Formula	Symmetry	System	Functional	Remark	Result	measured
tetragonal ordered Cu2Sb0.5As0.5	P4mm	-	GGA-PBE	-	density of states within about 0.2 eV of the Fermi level 0.341 states/eV per atom	-
orthorhombic ordered In0.5Ga0.5P0.5Sb0.5	Pmm2	same cell size and shape as InGaAsSb	revPBE	-	calculated band gap 0.00 eV	-
monoclinic IrNi3Ge2Si2	Pm	(001) biaxial strain, ε = +2%	GGA-PBE	-	volume 13.9 Å³/atom	-
orthorhombic W2AlN3	Immm	at 16 GPa	GGA-PBEsol	-	longest distance from W to its first shell of neighbours 2.227 Å; change in volume -4.109 %	-
Ag6Cl5I	Cmmm	-	HSE06@PBE	-	calculated band gap 1.94 eV	-
monoclinic Na2AgAl3O6	C2/c	-	GGA-PBEsol	doubtful	hole mass (harmonic mean over directions) 1.689 m_e	-
trigonal ordered Ga0.5Al0.5N	P3m1	(11-20) biaxial strain, ε = -0.8%	GGA-PBE	without LO-TO splitting	top optical phonon 762 cm-1	-
rhombohedral tin carbide	R3m	biaxially strained by +1.5% in the (0001) plane, cell otherwise fixed	GGA-PBE	-	calculated smallest direct gap 0.505 eV	-
NaCl-type cadmium telluride	-	-	r²SCAN	-	lattice constant a 6.085 Å; density 7.076 g/cm³; mean distance to the nearest neighbour 3.042 Å; shortest distance from Cd to another atom 3.042 Å	CdTe (F-43m): density 5.85 g/cm³ (300 K)
face-centered cubic tantalum	-	-	GGA-PBEsol	doubtful: the cell is unstable against strain in DFT	elastic constant C11 107.8 GPa; elastic constant C12 246.5 GPa; elastic constant C44 54.28 GPa	-
rhombohedral PbSnSTe	R3m	(0001) biaxial strain, ε = -1.2%	GGA-PBE	-	energy relative to the unstrained cell 1.847 meV/atom; mean in-plane stress, positive in tension -0.831 GPa	-
B2 AuMg	-	-	GGA-PBEsol	-	density of states within about 0.2 eV of the Fermi level 0.281 states/eV per atom; shear modulus (Hill average) 32.50 GPa; Young's modulus (Hill average) 87.38 GPa; elastic constant C11 111.1 GPa; elastic constant C12 84.79 GPa; elastic constant C44 58.62 GPa	-
monoclinic NbMoIr3Co3	Pm	-	optB88-vdW	doubtful: it includes the strain energy of another functional's geometry	energy of formation -0.32 eV/atom	-
orthorhombic RhCo2Ni	Pmm2	-	GGA-PBE	-	energy of formation 0.03 eV/atom	-
tetragonal Cd2ZnTe3	I-4m2	ε = -3% along [001], all other strain components zero	GGA-PBEsol	-	hole mass (harmonic mean over directions) 0.166 m_e; energy relative to the unstrained cell 5.949 meV/atom; uniaxial stress, positive in tension -1.833 GPa	-
MgSiO3	C2/m	-	revPBE+D3(BJ)	-	mean electron mass 0.43 m_e	-
zinc selenide	-	-	GGA-PBEsol	-	bulk modulus 65 GPa	bulk modulus 62.4 GPa (zincblende)
rhombohedral KPd2O3	R-3m	-	GGA-PBE	-	lattice constant a 6.229 Å; lattice constant c 18.56 Å; density 4.793 g/cm³; mean distance to the nearest neighbour 2.163 Å; shortest distance from K to its first shell of neighbours 2.695 Å; longest distance from K to its first shell of neighbours 2.818 Å	a = 6.073, c = 18.777 Å (293 K, diffraction)
Sb	-	sheet, +2% biaxial strain in its plane	LDA	-	work function 4.11 eV	-
orthorhombic ordered Hf0.25Zr0.75O2	Pmmm	-	GGA-PBE	doubtful	hole mass (harmonic mean over directions) 0.712 m_e	-
hexagonal TaGeC2	P6_3mc	-	PET-MAD-S 1.6 (machine-learned potential)	-	elastic constant C44 64.08 GPa	-
K2NaAlF6	Fm-3m	-0.75% biaxial strain in the (111) plane	GGA-PBE	doubtful	hole mass (harmonic mean over directions) 3.905 m_e	-
monoclinic Y2Sc2AlN5	Cm	-	revPBE	-	hole mass (harmonic mean over directions) 0.542 m_e	-
tetragonal Ba2SnTiO6	P4/mmm	(110) biaxial strain, ε = -1.5%	GGA-PBEsol	-	energy relative to the unstrained cell 6.731 meV/atom; mean in-plane stress, positive in tension -5.286 GPa	-